Computed values

Be1 Cd3 Mg2 Se6 (P3m1)
functional: DD-r2SCANH
computed VBM–CBM gap: 2.40 eV

Gd2B3C2 (Cmmm), +0.75% uniaxial strain along [001]
functional: HSEsol
computed VBM–CBM gap: 0.00 eV

Cd2 Hg2 S1 Se3 (R3m)
functional: HSE06
computed VBM–CBM gap: 0.49 eV

PbHg3Se3Te (Pmm2)
functional: HSE06
computed VBM–CBM gap: 1.13 eV

Fe1 Hf4 Zn3 (P4/mmm), spins ferromagnetic
functional: r2SCAN
computed VBM–CBM gap: 0.00 eV

Ga1 In3 S1 Se3 (R3m), +2.4% shear strain between [11-20] and [0001]
functional: HSE06+D3(BJ)
computed VBM–CBM gap: 1.29 eV

Nb2 Re2 S7 Te1 (Pm)
functional: LDA
computed VBM–CBM gap: 0.61 eV

Al1 O6 Sc1 Y2 (C2/m)
functional: optB88-vdW
computed VBM–CBM gap: 4.33 eV

Al2 P1 Sb1 (I-42d), at 0.5 GPa
functional: HSE06
computed VBM–CBM gap: 1.35 eV

Cu7 Ni2 Sn3 (Imm2)
functional: HISS
computed VBM–CBM gap: 0.00 eV

Fe1 Sc4 Zn1 (P4/mmm)
functional: HSE06
computed VBM–CBM gap: 0.00 eV

Hf1 Pt2 S8 Sn1 (P2/m)
functional: HSE06
computed VBM–CBM gap: 0.49 eV

chalcopyrite-type zinc tin phosphide, +1% biaxial strain in the (110) plane
functional: LDA
computed VBM–CBM gap: 0.52 eV
measured: unstrained ZnSnP2 (chalcopyrite, I-42d): band gap = 1.45 eV

Bi1 Cu1 O2 (P21/m), -0.75% biaxial strain in the (001) plane
functional: PBE0
remark: doubtful: the step to a band edge, which was taken from another method's bands, may not hold here
computed VBM–CBM gap: 2.45 eV

Ag1 Br6 Cs2 Cu1 (I4/mmm), +3% biaxial strain in the (001) plane, other dimensions held
functional: HSE06
remark: doubtful
computed VBM–CBM gap: 0.58 eV

Bi2 O6 Sr1 (P-31m), +3% uniaxial strain along [11-20], other dimensions held
functional: HSE06
computed VBM–CBM gap: 2.43 eV
measured: unstrained Bi2 O6 Sr1 (P-31m): optical gap = 1.93 eV (diffuse reflectance)

Cd1 Pb1 S4 Sn2 (P2/m)
functional: SCAN+rVV10
computed VBM–CBM gap: 0.00 eV

Cd2 Mg1 S2 Se1 (Imm2)
functional: PBE0@PBE
computed VBM–CBM gap: 3.20 eV

Nb2MoAl (Pm-3m)
functional: r2SCAN
computed VBM–CBM gap: 0.00 eV

Cd1 Mg3 O4 (Pmmm)
functional: PBEsol
computed VBM–CBM gap: 1.80 eV

Fe2 La1 Si1 (P63/mmc)
functional: HSE06
remark: doubtful: the cell isn't fully relaxed
computed VBM–CBM gap: 0.00 eV

Ge12 Si1 Sn3 (R3m)
functional: HSE06
computed VBM–CBM gap: 0.00 eV

CH7P7O4 (Pc)
functional: HSE06+D3(BJ)
computed VBM–CBM gap: 1.93 eV

RbYS2 (R-3m)
functional: HSE06@PBE
computed VBM–CBM gap: 3.38 eV
measured: RbYS2 (R-3m): band gap = 4.04 eV (doped, band edge in photoluminescence excitation)

In2 O6 Pb1 Sn1 (R-3), at 1.5 GPa
functional: HSE06
computed VBM–CBM gap: 3.09 eV

Cr2 Ir3 Pt3 (Fmmm), on the lattice of Cr2Co3Ir3
functional: HSE06
remark: doubtful: it relaxed to a cell whose proportions differ from the given one's by over 8%
computed VBM–CBM gap: 0.00 eV

Ge1 Mo1 Si2 Ti4 (Imm2), +1.2% biaxial strain in the (001) plane
functional: HSE06
computed VBM–CBM gap: 0.00 eV

C1 Ge10 Si1 (Cm), at 1 GPa
functional: HSE06
computed VBM–CBM gap: 0.00 eV

Sn2TiSe3Te3 (Cm)
functional: HSE06
computed VBM–CBM gap: 0.00 eV

C3 La2 Mo2 (C2/m), -1.5% biaxial strain in the (100) plane
functional: TM
computed VBM–CBM gap: 0.00 eV

high quartz (silica), -1.6% uniaxial strain along [0001]
functional: HSE06@PBE
computed VBM–CBM gap: 7.55 eV
measured: unstrained SiO2 (phase not stated): band gap = 9.1 eV (298 K)

As1 Ga2 In2 Sb3 (P3m1)
functional: r2SCAN
computed VBM–CBM gap: 0.00 eV